Formula, Space group, Case, experimental value, Functional, Calculated band gap [eV]
Be₃MgO₄, I4̄2m, -1% biaxial strain in the (100) plane, -, PBE+D3(BJ), 5.95
PbSi₅N₈, R3̄m, -1.5% biaxial strain in the (0001) plane, -, GFN1-xTB (tight binding), 2.06
MnFeGa, P6₃/mmc, -, -, PBEsol, 0.00
ordered Sn₀.₅Si₀.₂₅Ge₀.₂₅O₂, Pmmm, +1% biaxial strain in the (001) plane, -, PBE+D3(BJ), 0.95
SnTe2, P63mc, -, -, HSEsol, 0.00
GaAlO3, R-3, -, "GaAlO3 (alloy, R-3c): band gap 6.45 eV (film, XPS energy-loss onset)", HSEsol, 5.90
ordered Ge₀.₅Si₀.₅O₂, I4̄, -2% uniaxial strain along [100], -, PBE0@PBE, 7.32
LiGaAsCl, I2₁2₁2₁, -1% biaxial strain in the (010) plane, -, r²SCAN+D3(BJ), 1.48
ZrTaNb₂N₄, Pmm2, "-3% biaxial strain in the (001) plane, other dimensions held", -, r²SCAN, 0.00
ordered W₀.₅Mo₀.₅S₁.₅Te₀.₅, P3m1, -1.5% biaxial strain in the (0001) plane, -, HSE06, 0.91
calcite-type manganese carbonate, -, no spin, -, PBE+U, 0.00
W₂MoO₉, Cmmm, +3.6% biaxial strain in the (001) plane, -, MS2, 0.35
ordered W₀.₅Mo₀.₅Te₂, -, "2D sheet, +1.5% uniaxial strain in its plane, at right angles to a shortest lattice vector", -, HSE06@PBE, 1.62
CsLaAl₂Ge₂, Pmm2, -, -, PBEsol, 0.00
Mg2GeSiO6, R3, -, -, HSE06@PBE, 6.20
MgZn3O4, Cm, +1.2% biaxial strain in the (100) plane, "MgZn3O4 (alloy, P63mc): band gap 3.83 eV (film, optical absorption)", HSE06@PBE, 3.13